First-principles data

1. LiZn<sub>2</sub>GaSe<sub>4</sub> (No. 121): DFT (r2SCAN) magnetic moment 0.00 μ_B/atom
2. ZnSb<sub>2</sub>O<sub>5</sub> (No. 61): hybrid DFT (HSE06) calculated minimum direct energy gap 2.55 eV
3. Nb<sub>5</sub>Ga<sub>3</sub> (No. 140): DFT (r2SCAN) H<sub>2</sub> mass uptake (step 1) 0.06 %
4. tetragonal germanium oxide, no spin: DFT (r2SCAN) ΔH<sub>f</sub> -1.77 eV/atom; vs observed: GeO2 (P42/mnm): formation enthalpy -580.1 kJ/mol, or -2.004 eV/atom (298.15 K)
5. Lu<sub>3</sub>Ru (No. 62): DFT (r2SCAN) calculated E<sub>gap</sub> 0.00 eV
6. Sr<sub>2</sub>Bi (No. 139): rev-vdW-DF2 D<sub>calc</sub> 5.53 g/cc, formation energy with respect to competing phases 15 meV per atom, electronic DOS g(E<sub>F</sub>) 0.31 per eV per atom; vs observed: density 5.75 g/cm³ (La2Sb type, X-ray diffraction)
7. Ag6SiF12 (P-1): DFT (r2SCAN) largest atom-resolved magnetic moment 0.43 Bohr magnetons, saturation magnetisation μ_0M_s 0.00 T, E(lowest non-FM order) − E(FM) -60 meV per magnetic atom
8. Ga<sub>2</sub>Te<sub>2</sub>Se (No. 44): r2SCAN+rVV10 ΔH<sub>f</sub> -0.47 eV/atom
9. Hf<sub>3</sub>V<sub>2</sub>Ga<sub>6</sub> (No. 59): DFT (r2SCAN) volume 16.7 Å^3/atom
10. MgCoGe (No. 129): r2SCAN+rVV10 modulus of elasticity in shear 58 GPa, Young's modulus E 144 GPa
11. ZrMoN<sub>2</sub>(110) surface (No. 62): DFT (r2SCAN) electron work function 3.57 eV
12. perovskite samarium manganite: PBEsol+DMFT at 600 K (remark: 4f levels left out; 4f moments left out) magnetic-ion PDOS normalized to the total DOS at the poorer DMFT gap edge (0 when the gap is absent or determined by a wide band) 63 %, DMFT average long-lived local moment per Mn atom 3.87 Bohr magnetons